DFT results

Calculations on RuLuCsH6 (F-43m, cubic) with PET-OMAD-S (machine-learned potential) yield a lowest optical phonon at the zone centre (negative if imaginary) of -421.8 cm⁻¹.
With rev-vdW-DF2, we obtain for TaSiP (P4/nmm, tetragonal) a bulk modulus of 177 GPa.
With hybrid DFT (HSE06), we obtain for Ga2Al2P2AsSb (Pmm2, orthorhombic) an energy of formation of -0.47 eV/atom.
With MACE-MPA-0 (machine-learned potential), we obtain for IrIn6 (P4/mmm) (at 2 GPa) (remark: without LO-TO splitting) a top optical phonon of 156 cm-1.
With GAM, we obtain for In2AlGaTe4 (Cm) (remark: doubtful: it relaxed to a cell whose proportions differ from the given one's by over 8%) a mean electron mass of 0.35 m_e.
Calculations on AlGa4N4Sb (Imm2, orthorhombic) with DFT (LDA) (remark: doubtful: it includes the strain energy of another functional's geometry) yield an energy of formation of -0.51 eV/atom.
Calculations on Zn4TeSe3 (Cm, monoclinic) with Stillinger-Weber (force field) yield a shear modulus (Hill average) of 11.36 GPa, a Young's modulus (Hill average) of 32.00 GPa, a highest zone-centre vibration of the computed cell of 337.2 cm⁻¹, an energy of mixing from ZnSe and ZnTe in the I4/m structure of 5.716 meV/atom, a Poisson's ratio (Hill average) of 0.408 and a longitudinal speed of sound in a polycrystal of 4.230 km/s.
Calculations on Zr3HfS3Se5 (P3m1, trigonal) with HISS yield a calculated smallest direct gap of 2.099 eV.
With r2SCAN+SOC, we obtain for TiGeSi (C2/c, monoclinic) a volume of 14.9 Å³/atom.
With DFT (LDA), we obtain for AlInLi2S4 (I-4, tetragonal) a volume of 20.3 Å³/atom.
Calculations on Nb8Ag (I4/mmm) (-0.5% biaxial strain in the (001) plane) with DFT-PBEsol yield a lowest optical phonon at the zone centre (negative if imaginary) of 108.5 cm⁻¹.
Calculations on CaKCsBrI3 (Imm2, orthorhombic) (constrained to the CsRbCaBrI3 lattice) with hybrid DFT (HSE06) yield a calculated band gap of 4.67 eV.
Calculations on Al4NbTi3 (C2/m, monoclinic) with DFT-PBEsol yield a bulk modulus of 130 GPa.
Calculations on Zn5S2Se2Te (Imm2) with DFT-PBEsol yield a lowest optical phonon at the zone centre (negative if imaginary) of 46.85 cm⁻¹.
Calculations on SrZnO2 (Cmcm) with DFT (r2SCAN) yield an energy of formation of -2.32 eV/atom.
With DFT-PBEsol, we obtain for Mg2Hg5S7 (R3m) (remark: without LO-TO splitting) a top optical phonon of 357 cm-1.
Calculations on Ba5P4 (Cmce, orthorhombic) (under biaxial strain of +1.5% in the (001) plane) with DFT-PBEsol yield a lowest optical phonon at the zone centre (negative if imaginary) of 15.32 cm⁻¹.
With DFT-PBEsol, we obtain for TiNbSi2 (Pmn21, orthorhombic) an energy of formation of -0.76 eV/atom.
Calculations on MoVSSe3 (P3m1, trigonal) with rVV10 yield a lowest optical phonon at the zone centre (negative if imaginary) of 23.77 cm⁻¹.
Calculations on In2Ag3La (Cmmm, orthorhombic) with hybrid DFT (HSE06) yield a density of states within about 0.2 eV of the Fermi level of 0.393 states/eV per atom.
With hybrid DFT (HSE06), we obtain for NiMo2W (I4/mmm, tetragonal) a lowest optical phonon at the zone centre (negative if imaginary) of 153.1 cm⁻¹.
Calculations on HfSi2GeO8 (Cmm2) with DFT (LDA) (remark: doubtful: it includes the strain energy of another functional's geometry) yield an energy of formation of -2.87 eV/atom.
With PET-OMat-S (machine-learned potential), we obtain for Co3FeSc6Mg2 (I4mm, tetragonal) an energy of formation of -0.24 eV/atom.
With hybrid DFT (HSE06), we obtain for AgCu2AsS4 (I-42m) a calculated smallest direct gap of 1.454 eV and a hole mass (harmonic mean over directions) of 0.388 m_e.
With hybrid DFT (HSE06), we obtain for GaZn2AgBa (Imm2, orthorhombic) (at a pressure of 4 GPa) a volume of 21.7 Å³/atom.
Calculations on CaLi4As2 (R-3m, rhombohedral) with DFT-PBEsol yield a long-wavelength refractive index (mean over directions) of 2.952.
With WC, we obtain for Ga2Ag2S3Te (C2, monoclinic) a mean electron mass of 0.10 m_e.
Calculations on ScLiSTe (P3m1, trigonal) with DFT-PBEsol (remark: without LO-TO splitting) yield a top optical phonon of 397 cm-1.
With hybrid DFT (HSE06), we obtain for NiW2 (Cmmm, orthorhombic) a density of states within about 0.2 eV of the Fermi level of 0.568 states/eV per atom.
Experimentally, unstrained TaYO4 (M' (modified monoclinic), P2/c) has a highest zone-centre phonon of 818 cm⁻¹ (powder, Raman-active modes only, Raman spectroscopy). Calculations on M'-type TaYO4 (+4.5% shear, axes [010] and [100]) with DFT (r2SCAN) (remark: without LO-TO splitting) yield a top optical phonon of 818 cm-1.
With DFT (r2SCAN), we obtain for Li2Ga2S3Se (C2) (+2.25% shear strain between [001] and [010]) a static permittivity of 7.6.
Experimentally, unstrained CoPdO2 (delafossite, R-3m) has a highest zone-centre phonon of 730 cm⁻¹ (single crystal). Calculations on delafossite CoPdO2 (+0.75% [1-100] uniaxial strain) with DFT-PBEsol (remark: without LO-TO splitting) yield a top optical phonon of 686 cm-1.